Zr2PtNi [P4/mmm] by WC -> volume 17 Å³ per atom
FePt₄Ni₃ [P4mm] by PBEsol -> magnetic moment 0.8 μ_B/atom
Pb₄C₃Ge [P3m1] by rVV10 -> formation energy from the elements 1.2 eV per atom
wurtzite GaN [P63mc] by r2SCAN -> volume 11 Å³ per atom [experiment: volume 11.52 Å³/atom (diffraction)]